First-principles data

DFT-PBE predicts that KNiPS4 (P42/mnm) (+2% (001) biaxial strain) (remark: doubtful) has an orientationally averaged effective hole mass (harmonic average) of 4.622 m₀. AM05 predicts that hexagonal close-packed cadmium (+1% (0001) biaxial strain) has a mean Fermi velocity ⟨v_F⟩ of 12.35 10⁵ m/s. WC gives 3C-silicon carbide (F-43m) a calculated band-gap energy of 1.27 eV. Experimentally, SiC (F-43m) has a band gap of 2.3 eV (β (cubic, 3C)). DFT (LDA) gives MoP2 (molybdenum diphosphide) (C2/m) (+3% (001) biaxial strain) a D(E) averaged from about 0.2 eV below to about 0.2 eV above E_F of 0.332 states/eV per atom. PBE+U predicts that LiMnSi2O6 (C2/c) has a calculated gap between occupied and unoccupied bands at the sampled k-points (may overestimate the band gap, reported as 0 below 0.1 eV) of 0.74 eV. DFT-HSE06 gives Sc3V3N8 (P-6) a calculated band-gap energy of 1.36 eV. DFT-PBE gives HfTaNb2Si4 (Pmmm) (external pressure of 20 GPa) an atomic volume of 14.6 Å3/atom. DFT-PBE predicts that BaSrHfTiO6 (P42/mmc) (remark: doubtful) has an orientationally averaged effective hole mass (harmonic average) of 1.272 m₀. vdW-DF-C09 predicts that AlB3N4 (Pmm2) (at 3 GPa) (remark: doubtful) has an orientationally averaged effective hole mass (harmonic average) of 1.173 m₀. DFT-r2SCAN predicts that ordered Ta0.5Nb0.5P (P-6) has an atomic volume of 18.1 Å3/atom. DFT-PBEsol gives AgGaSeS (I212121) an atomic volume of 22.7 Å3/atom. DFT-PBEsol predicts that CsCl-type MnPd has an atomic volume of 14.2 Å3/atom. When it is measured, the volume is 15.63 Å³/atom (diffraction). DFT-PBE gives ZrWAlC (P3m1) (P3m1-ordered, unlike-pair fraction 33%) a D(E) averaged from about 0.4 eV below to about 0.4 eV above E_F of 0.458 states/eV per atom. MACE-MPA-0 (machine-learned potential) gives Au2Cu2InSb (I4mm) (remark: without LO-TO splitting) a highest Γ-point phonon frequency of 157 1/cm. DFT-PBE gives GdHgTl (P63/mmc) a largest on-site spin moment of 6.867 μ_B. GFN1-xTB (tight binding) predicts that ordered Ga0.8Al0.2As (Imm2) has an atomic volume of 23.5 Å3/atom.